Simulation summary

According to DFT (PBEsol), orthorhombic P<sub>4</sub>Sr<sub>3</sub> (Fdd2) (uniaxially strained by +1.5% along [001]) has a volume per atom of 25.4 Å³/atom. In the lab, unstrained P4Sr3 (Fdd2) shows a volume of 25.90 Å³/atom (diffraction).
According to DFT (PBE), tetragonal O<sub>6</sub>Sr<sub>2</sub>TiZr (I4/m) has a volume per atom of 13.2 Å³/atom.
At the DFT (PBEsol) level, monoclinic Cd<sub>4</sub>Mg<sub>3</sub>SeTe<sub>6</sub> (Cm) shows a directionally averaged hole effective mass (harmonic mean) of 0.274 m₀.
At the DFT-LDA level, tetragonal CCd<sub>2</sub>Na<sub>4</sub>S<sub>2</sub> (P4/mmm) (using the Na<sub>4</sub>Mg<sub>2</sub>CS<sub>2</sub> cell parameters) shows an average DOS within approximately ±0.2 eV of the Fermi level of 0.376 states/eV per atom.
At the DFT (PBE) level, orthorhombic N<sub>2</sub>OTi<sub>2</sub> (Cmc2<sub>1</sub>) (+1.5% strain along [100], no Poisson relaxation) (remark: doubtful) shows a directionally averaged hole effective mass (harmonic mean) of 1.967 m₀.
At the HSE06@PBE level, CdZnGe4O10 (Amm2) shows a calculated band gap of 3.17 eV.
At the r2SCAN+D3(BJ) level, orthorhombic B<sub>7</sub>GaN<sub>8</sub> (Imm2) (under an applied pressure of 1 GPa) shows a directionally averaged hole effective mass (harmonic mean) of 0.783 m₀.
According to DFT (PBEsol), trigonal AlAsGa<sub>2</sub>P<sub>2</sub> (P3m1) has an elastic stiffness coefficient c<sub>13</sub> of 39.70 GPa, an elastic stiffness coefficient c<sub>33</sub> of 162.0 GPa, an elastic stiffness coefficient c<sub>44</sub> of 41.51 GPa, a Poisson's ratio ν<sub>H</sub> in the Hill approximation of 0.254, a calculated Vickers hardness (empirical relation) of 7.151 GPa and a longitudinal sound speed in the polycrystalline material of 5.998 km/s.
At the PBE+D3(BJ) level, monoclinic S<sub>2</sub>Se<sub>3</sub>TeZn<sub>6</sub> (Cm) (uniaxially strained by -2.4% along [010]) (remark: doubtful) shows a directionally averaged hole effective mass (harmonic mean) of 0.474 m₀.
According to DFT (PBEsol), Mg4GeBr4 (P-43m) has a calculated band gap of 0.63 eV.
At the DFT (PBE) level, triclinic B<sub>4</sub>LiNa<sub>7</sub>O<sub>10</sub> (P1) ((001) in-plane biaxial strain of +1%) shows a ΔE vs. the undeformed cell of 0.292 meV/atom and an average in-plane stress (σ<sub>xx</sub> + σ<sub>yy</sub>)/2 (tensile > 0) of 0.539 GPa.
At the DFT-LDA level, monoclinic Hf<sub>2</sub>Mo<sub>3</sub>N<sub>8</sub>Ti<sub>3</sub> (Pm) (under an applied pressure of 15 GPa) shows an average DOS within approximately ±0.4 eV of the Fermi level of 0.378 states/eV per atom.
According to DFT (PBE), Ta3Cr3Ga5 (P63/mmc) has a largest local magnetic moment (spin contribution) of 2.020 Bohr magnetons.
At the GW (G0W0 from PBE) level, trigonal ordered Ga<sub>0.25</sub>Al<sub>0.75</sub>N (P3m1) (+3% (0001) biaxial strain, out-of-plane dimension fixed) shows a calculated band gap of 4.33 eV. Experimentally, Ga0.25Al0.75N (alloy, P63mc) has a band gap of 5.2 eV (film, doped, 295 K, photoluminescence).
At the DFT (PBE) level, orthorhombic As<sub>3</sub>Ba<sub>3</sub>Cr (Cmce) shows an enthalpy of formation of -0.86 eV per atom.
At the SevenNet-l3i5 (machine-learned potential) level, tetragonal CoNi<sub>2</sub>Pd<sub>3</sub>Si<sub>3</sub> (I-4m2) shows a volume per atom of 14.4 Å³/atom.